Calculated properties

- CaCuSb2 (space group P4/nmm): PET-OMat-S (machine-learned potential) frequency of the lowest Γ-point optical mode (negative values denote imaginary frequencies) -52.84 1/cm
- VTi2Si3C6 (space group P3m1), +2% axial strain in the [11-20] direction: r2SCAN mean ε_trans -0.488 %
- C20H8S2 (space group P21/c), at 1.5 GPa: r²SCAN+D3(BJ) (remark: doubtful: two programs disagree under rVV10) unit-cell edge length a 9.480 angstrom, unit-cell edge length b 3.997 angstrom, lattice parameter c 17.08 angstrom [observed: C20H8S2 (P21/c): a = 9.659, b = 4.373 Å (single crystal, 173 K, single-crystal X-ray diffraction, on the paper's own axes)]
- NaPbCoH6 (space group F-43m): PBEsol atomic volume 10.1 Å³ per atom